DFT results

Crystal & Space group & Case & Theory & Remark & Calculated E$_{g}$ [eV] & observed \\
\hline
LuInGa2O6 & P-3m1 & -2% biaxial strain in the (0001) plane & HSE06@PBE & - & 3.92 & - \\
β-Sn & I4$_{1}$/amd & +0.5% biaxial strain parallel to (110) & r2SCAN+D3(BJ) & - & 0.00 & unstrained Sn (I41/amd): band gap 0 eV (a metal, no gap) \\
Ge$_{2}$Bi$_{3}$SbTe$_{8}$ & - & two-dimensional (2D) nanosheet, ε$_{biax}$ = +1.5% in plane & HSE06@PBE & - & 1.16 & - \\
Sr$_{2}$CrTiO$_{6}$ & Fm$\bar{3}$m & - & LDA & - & 0.00 & - \\
CSi$_{9}$ & Cm & -3.6% strain along the [001] axis, no transverse cell relaxation & GFN1-xTB (tight binding) & - & 0.18 & - \\
ordered Zn$_{0.5}$Cd$_{0.5}$Sc$_{2}$Se$_{4}$ & C2 & - & PBEsol & - & 1.83 & - \\
PbSnAs$_{2}$ & R3m & - & HSE06@PBE & doubtful: the step to a band edge, which was taken from another method's bands, may not hold here & 0.63 & - \\
Sn3Ge2SiN8 & Pm & -1% biaxial strain in the (001) plane & WC & - & 1.09 & - \\
NbVN$_{2}$ & P3m1 & -1% axial strain in the [1$\bar{1}$00] direction & PBE & - & 0.00 & - \\
KAg$_{3}$Se$_{2}$ & C2/m & - & B3LYP & - & 1.17 & optical gap 1.0 eV (roughly, an indirect gap, at an unstated temperature, by UV–vis spectroscopy) \\
Si5Ge3 & P-43m & +1.2% biaxial strain in the (111) plane & PBE0@PBE & - & 1.59 & - \\
WSSe & - & two-dimensional (2D) nanosheet & HSE06 & - & 2.35 & - \\
Cd$_{3}$Se$_{2}$Te & Cmc2$_{1}$ & - & PBE & - & 0.69 & - \\
SnBiSbTe$_{4}$ & - & two-dimensional (2D) nanosheet, uniaxial strain ε$_{yy}$ = +3%, y in-plane and ⊥ shortest lattice vector & HSE06@PBE & - & 0.82 & - \\
TiSiC2 & P3m1 & - & PBEsol & - & 0.77 & - \\
ordered W$_{0.5}$Mo$_{0.5}$Se$_{1.5}$Te$_{0.5}$ & P3m1 & -3.6% biaxial strain parallel to (0001) & HSE06@PBE & - & 1.13 & - \\